DFT results

Formula; Space group; System; Method; Result; expt.
orthorhombic AgTaS₃; No. 31; -; DFT-r2SCAN; "crystallographic density D_x 6.93 g/cm³; E_compound − E_competing phases 41 meV per atom; atomization energy per atom 4.70 eV per atom"; AgTaS3 (phase not stated): density 6.82 g/cm³ (orthorhombic, layered)
K5CuSb2; R-3m; -; r2SCAN+rVV10; heat of formation -0.48 eV per atom; -
LaH3; Fm-3m; -; DFT-HSE06; calculated bandgap 0.24 eV; optical gap 1.87 eV
monoclinic HfCCl; No. 12; -; r2SCAN+rVV10; calculated bandgap 0.00 eV; -
ScNbBO; Cmcm; -; DFT-PBE; bulk modulus B_0 206 GPa; -
fergusonite lutetium orthoniobate; -; -; DD-r2SCANH with spin-orbit coupling; offset of the lowest direct gap above the band gap computed with DD-r²SCANH 0.10 eV; -
monoclinic MnFeO₃; No. 9; transition: Néel; r2SCAN+U fit to orders, Monte Carlo; Néel temperature T_N from a fit to the energies of magnetic orderings 489 K; MnFeO3 (Ia-3): Néel temperature 58 K
WTeSe; R3m; -; r2SCAN+D4; net magnetization 0.00 μB per atom; -
monoclinic BaBiO3; C2/m; -; r2SCAN+rVV10; mean atomic volume 16.4 Å3/atom; volume 16.42 Å³/atom (diffraction)
tetragonal Ti₂ReB₂; No. 127; -; DFT-PBE; bulk modulus B_0 253 GPa; -
trigonal Ba₂PtAu₂; No. 164; -; DFT-PBE; heat of formation -0.49 eV per atom; -
EuMg2; P63/mmc; -; DFT-PBE; heat of formation -0.13 eV per atom; -
monoclinic K₃ZnP₂H; No. 8; -; DFT-r2SCAN; "crystallographic density D_x 1.95 g/cm³; atomization energy per atom 2.31 eV per atom"; -
trigonal LiTlO₂; No. 156; -; DFT-r2SCAN; mean atomic volume 14.2 Å3/atom; -
monoclinic potassamide; No. 11; gap: G0W0, wavelength: 589, thickness: 500; an independent-particle absorption spectrum (r2SCAN, shifted to G0W0's gap); "calculated absorption onset offset E_onset − E_g 0.01 eV; n(589 nm) 1.54; Δn at 589 nm 0.069"; -
orthorhombic calcium metatantalate; No. 26; compare: structure; PBEsol against the same structure; ΔE (PBEsol) with respect to the trial's reported lower-lying structure 23 meV per atom; -